{"formula": "CuFe₂S₄", "sg": "Fd-3m", "case": "external pressure of 1.5 GPa", "xc": "r2SCAN", "unit-cell parameter a [Å]": 9.504, "crystallographic density Dx [g cm⁻³]": 4.696, "mean nearest-neighbor separation [Å]": 2.240, "mean distance between the iron site and the 6 closest atoms [Å]": 2.285}
{"formula": "Fe₃Y", "sg": "R-3m", "case": "+0.8% isotropic strain within the (0001) plane", "experiment": "unstrained Fe3Y (PuNi3 type, R-3m): a = 5.133, c = 24.6 Å", "xc": "PBE", "unit-cell parameter a [Å]": 5.130, "c lattice constant [Å]": 24.14, "crystallographic density Dx [g cm⁻³]": 6.966, "mean nearest-neighbor separation [Å]": 2.581, "smallest first-neighbour distance of iron [Å]": 2.446, "longest Fe bond length in the first coordination shell [Å]": 2.574}
{"formula": "perovskite magnesium metagermanate", "sg": "Pnma", "experiment": "MgGeO3 (ilmenite, R-3): density = 4.97 g/cm³", "xc": "PBEsol", "unit-cell parameter a [Å]": 5.143, "cell length b [Å]": 7.251, "c lattice constant [Å]": 4.963, "crystallographic density Dx [g cm⁻³]": 5.202, "mean nearest-neighbor separation [Å]": 1.926, "smallest first-neighbour distance of germanium [Å]": 1.887}
{"formula": "MgNi₂P", "sg": "Pnma", "case": "-1% uniaxial strain parallel to [001]", "experiment": "MgNi2P (Pnma): a = 6.477, b = 6.364, c = 5.001 Å (Guinier X-ray powder diffraction, on the paper's own axes)", "xc": "PBEsol", "unit-cell parameter a [Å]": 6.410, "cell length b [Å]": 6.290, "c lattice constant [Å]": 4.921, "crystallographic density Dx [g cm⁻³]": 5.781, "mean nearest-neighbor separation [Å]": 2.316, "smallest first-neighbour distance of nickel [Å]": 2.225}
{"formula": "Co₆TiW", "sg": "P4/mmm", "case": "+0.75% isotropic strain within the (001) plane", "xc": "PBE", "unit-cell parameter a [Å]": 5.095, "c lattice constant [Å]": 3.562, "crystallographic density Dx [g cm⁻³]": 10.51, "mean nearest-neighbor separation [Å]": 2.529, "smallest first-neighbour distance of titanium [Å]": 2.541, "longest Ti bond length in the first coordination shell [Å]": 2.548}
{"formula": "CdSe₂Zn", "sg": "P6₃mc", "xc": "PBEsol", "unit-cell parameter a [Å]": 4.130, "c lattice constant [Å]": 13.67, "crystallographic density Dx [g cm⁻³]": 5.523, "mean nearest-neighbor separation [Å]": 2.493, "smallest first-neighbour distance of selenium [Å]": 2.440, "longest Se bond length in the first coordination shell [Å]": 2.624}
{"formula": "O₉SeW₂", "sg": "P4/mmm", "case": "external pressure of 1.5 GPa", "xc": "PBE", "unit-cell parameter a [Å]": 3.799, "c lattice constant [Å]": 11.29, "crystallographic density Dx [g cm⁻³]": 6.017, "mean nearest-neighbor separation [Å]": 1.884, "smallest first-neighbour distance of tungsten [Å]": 1.895, "longest W bond length in the first coordination shell [Å]": 1.915}
{"formula": "GeSiTaTi", "sg": "Pmm2", "case": "+0.8% isotropic strain within the (010) plane", "xc": "PBEsol", "unit-cell parameter a [Å]": 3.542, "cell length b [Å]": 7.553, "c lattice constant [Å]": 4.671, "crystallographic density Dx [g cm⁻³]": 8.757, "mean nearest-neighbor separation [Å]": 2.580, "smallest first-neighbour distance of tantalum [Å]": 2.563}
{"formula": "BiInNi₂", "sg": "Pmn2₁", "case": "+4.5% isotropic strain within the (010) plane", "xc": "PBE", "unit-cell parameter a [Å]": 4.262, "cell length b [Å]": 6.152, "c lattice constant [Å]": 5.597, "crystallographic density Dx [g cm⁻³]": 9.986, "mean nearest-neighbor separation [Å]": 2.678, "smallest first-neighbour distance of indium [Å]": 2.625}
{"formula": "Al₄Mo₂NiRh", "sg": "R-3m", "case": "external pressure of 8 GPa", "xc": "PBE", "unit-cell parameter a [Å]": 4.260, "c lattice constant [Å]": 20.63, "crystallographic density Dx [g cm⁻³]": 7.088, "mean nearest-neighbor separation [Å]": 2.555, "smallest first-neighbour distance of rhodium [Å]": 2.526, "longest Rh bond length in the first coordination shell [Å]": 2.597}
{"formula": "AgLiS₆Ta₂", "sg": "Cmmm", "xc": "r2SCAN", "unit-cell parameter a [Å]": 9.187, "cell length b [Å]": 9.211, "c lattice constant [Å]": 4.749, "crystallographic density Dx [g cm⁻³]": 5.529, "mean nearest-neighbor separation [Å]": 2.486, "smallest first-neighbour distance of tantalum [Å]": 2.374}
{"formula": "Cl₂Cu₂P₂Sn", "sg": "Fmm2", "case": "+1.2% uniaxial strain parallel to [001]", "xc": "PBE+D3(BJ)", "unit-cell parameter a [Å]": 6.123, "cell length b [Å]": 7.817, "c lattice constant [Å]": 12.12, "crystallographic density Dx [g cm⁻³]": 4.335, "mean nearest-neighbor separation [Å]": 2.334, "smallest first-neighbour distance of phosphorus [Å]": 2.128}